{"formula": "H6 Rh1 Y1", "sg": "R-3m, rhombohedral", "xc": "r2SCAN meta-GGA", "volume [Å³ per atom]": 8.2}
{"formula": "K2CdThTe4", "sg": "P2/m", "xc": "DFT (PBEsol)", "volume [Å³ per atom]": 35.2}
{"formula": "Ta2O5 (tantalum pentoxide)", "sg": "Cmmm, orthorhombic", "case": "at 3 GPa", "xc": "DFT (PBEsol)", "volume [Å³ per atom]": 13.6, "expt.": "Ta2O5 (Pmmm) at ambient pressure: volume = 12.73 Å³/atom (diffraction)"}
{"formula": "Ce1 O4 Sn1", "sg": "P4/mmm, tetragonal", "case": "-1.5% biaxial strain in the (001) plane", "xc": "r2SCAN meta-GGA", "volume [Å³ per atom]": 12.0}